TaVO₅ (Pmc2₁, orthorhombic) by HSE06 → calculated smallest direct gap 3.204 eV
SrBi2TiO6 (R3) by LDA+U → calculated smallest direct gap 3.028 eV
LiAuF₂ (R3̄m, rhombohedral) by QSGW → calculated smallest direct gap 4.798 eV
Ba₂ZrO₂Se₂ (I4/mmm, tetragonal), in the unit cell of Sr₂ZrO₂Se₂ by mBJ → calculated smallest direct gap 2.032 eV
SiSn (P3m1) by LDA → calculated smallest direct gap 0.166 eV
LiAlTe₂ (I4̄2d, tetragonal) by HSE06@PBE → calculated smallest direct gap 2.976 eV
ordered Sc₂.₅Al₀.₅BN₄ (P3m1, trigonal), at a pressure of 3 GPa by HSE06 → calculated smallest direct gap 3.168 eV
AgAlTiSe4 (I-4), on the lattice of AgAlSnSe4 by HSE03 → calculated smallest direct gap 2.130 eV
BeSe₂ (Pnnm, orthorhombic), at a pressure of 6 GPa by HSE06 → calculated smallest direct gap 1.192 eV
MgHg₂Zn₃Te₆ (P3m1, trigonal), -3.6% isotropic strain within the (101̄0) plane by HSE06 → calculated smallest direct gap 1.113 eV, hole mass (harmonic mean over directions) 0.260 m_e, energy relative to the unstrained cell 20.23 meV/atom, mean in-plane stress, positive in tension -2.817 GPa
SrTiN₂O₈ (C2/c, monoclinic), -2.4% isotropic strain within the (100) plane by r2SCAN → calculated smallest direct gap 2.555 eV
ordered Mg₀.₂₅Cd₀.₂₅Zn₀.₅O (R3m, rhombohedral), uniaxially strained by -2% along [0001] by PBEsol → calculated smallest direct gap 0.446 eV
InAlAs2 (P3m1), -3% biaxial strain in the (11-20) plane by evGW0@r2SCAN → calculated smallest direct gap 1.663 eV
LaNbS₄ (I4₁/a, tetragonal), in the unit cell of LaVS₄ by TASK → calculated smallest direct gap 1.904 eV
ordered Sc₀.₅In₀.₂₅Ga₀.₂₅N (Ima2, orthorhombic), at a pressure of 7.5 GPa by HSE06 → calculated smallest direct gap 3.339 eV
Sr₂CoH₅ (I4mm, tetragonal), in the unit cell of Sr₂IrH₅ by LDA → calculated smallest direct gap 0.375 eV
Rb₂KAg₃Sb₂ (R3̄m, rhombohedral), +2% (101̄0) biaxial strain, out-of-plane dimension fixed by HSE06 → calculated smallest direct gap 1.905 eV
Mg₂LaTaO₆ (R3̄, rhombohedral) by HSE06 → calculated smallest direct gap 5.950 eV, median energy of the optical transitions 10.53 eV
Li₃LaAs₂ (P3̄m1, trigonal) by WC → calculated smallest direct gap 0.834 eV
MgBe₂Zn₂S₅ (R3m, rhombohedral) by r2SCAN0 → calculated smallest direct gap 5.053 eV
SrGeF (R3̄m, rhombohedral) by MGGAC → calculated smallest direct gap 1.412 eV
Cd₅ZnS₃Se₃ (P3m1, trigonal), -0.75% isotropic strain within the (101̄0) plane by PBEsol → calculated smallest direct gap 0.619 eV
ordered IrPSe₀.₇₅S₀.₂₅ (R3, rhombohedral) by HSE06 → calculated smallest direct gap 2.876 eV, hole mass (harmonic mean over directions) 0.417 m_e
ordered Mg₀.₂₅Zn₀.₇₅Te (P4̄m2, tetragonal) by r2SCANh → calculated smallest direct gap 2.605 eV [measured: Mg0.25Zn0.75Te (alloy, F-43m): band gap = 2.4 eV (UV-vis-NIR transmittance)]